DFT results

Q: What does LDA give for BaPdAlGa intermetallic [R3m]?
A: The N(E) within ~0.2 eV of EF is 0.767 states/eV per atom and the average Fermi velocity is 3.768 10⁵ m/s.

Task: estimate the r2SCAN result for ordered In0.5Ga0.5As0.5Sb0.5 [Cc].
Answer: V/N 28.5 Å^3/atom

Task: estimate the r2SCAN result for ScBiO3 (scandium bismuth oxide) [Cc].
Answer: V/N 13.8 Å^3/atom
Measurements on ScBiO3 (C2) find a volume of 13.73 Å³/atom (diffraction).

Task: estimate the B1WC result for CoAsO4 [C2/m] (P = 4 GPa).
Answer: calculated Eg^dir 3.715 eV

Task: estimate the r²SCAN+D3(BJ) result for LuNbO4 (lutetium niobium oxide) [P2/c].
Answer: frequency of the highest optical mode at Γ in the computed cell 810.3 cm^-1

Q: What does PBEsol give for rock-salt NbC [Fm-3m] ([111] axis strained uniaxially by +2.25%)?
A: The calculated band gap is 0.00 eV.
In the lab, unstrained NbC (NaCl type, Fm-3m) shows a band gap of 0 eV (a metal, no gap).

Task: estimate the PBEsol result for Sc4InAl2N7 (scandium indium aluminum nitride) [R3m].
Answer: bulk modulus 218 GPa

Task: estimate the r²SCAN+D3(BJ)-ATM result for 3R-WSe2.
Answer: V/N 20.9 Å^3/atom
As measured, WSe2 (P63/mmc) has a volume of 20.26 Å³/atom (diffraction).